First-principles data

Calculations on ordered Ta0.4Nb0.6 in Fmmm, no. 69 with MACE-MPA-0 (machine-learned potential) yield an isotropic shear modulus μ (Hill approximation) of 12.87 GPa, a Hill Young's modulus EH of 37.69 GPa, a Poisson's ratio (Voigt–Reuss–Hill average) of 0.465, a polycrystalline longitudinal elastic wave velocity vl of 4.094 km/s, an aggregate shear-wave velocity VS of 1.053 km/s and a θD from the mean sound velocity of 135.7 K. When Ta0.4Nb0.6 (alloy, Im-3m) is measured, the Debye temperature is 260 K.
Calculations on KSnH in P2_1/m, no. 11 with r2SCAN meta-GGA yield a conduction-band effective mass of 0.16 m_e.
With r2SCAN meta-GGA, we obtain for TiIrCu in Cmcm, no. 63 (remark: without LO-TO splitting) a highest optical phonon frequency at Γ of 293 1/cm.
Calculations on ordered Ga0.25Al0.75N in C2/m, no. 12 (12 GPa) with DD-RSH-CAM yield a calculated direct band gap of 6.037 eV. Experiment gives Ga0.25Al0.75N (alloy, wurtzite, P63mc) a band gap of 5.25 eV (film, 300 K, deep-UV photoluminescence).